First-principles data

* Na2(BF4)(BH4) [P3m1]: r²SCAN (remark: without LO-TO splitting) ω_max(Γ) 2447 cm⁻¹
* In2Sn2Te5 [P-3m1]: r²SCAN width of the hyperbolic energy window 0.00 eV, C* 4, L* 76, a* -1, color coordinate b* -4, lowest plasma energy ħω_p over all polarisations 1.26 eV
* ZrTiNbAs [Cmcm]: r²SCAN magnetic moment per atom 0.00 μ_B/atom
* copper monobromide-IV [P4/nmm]: HSE06+D3 volume 20.8 Å3/atom [observed: CuBr (F-43m): volume 23.03 Å³/atom (diffraction)]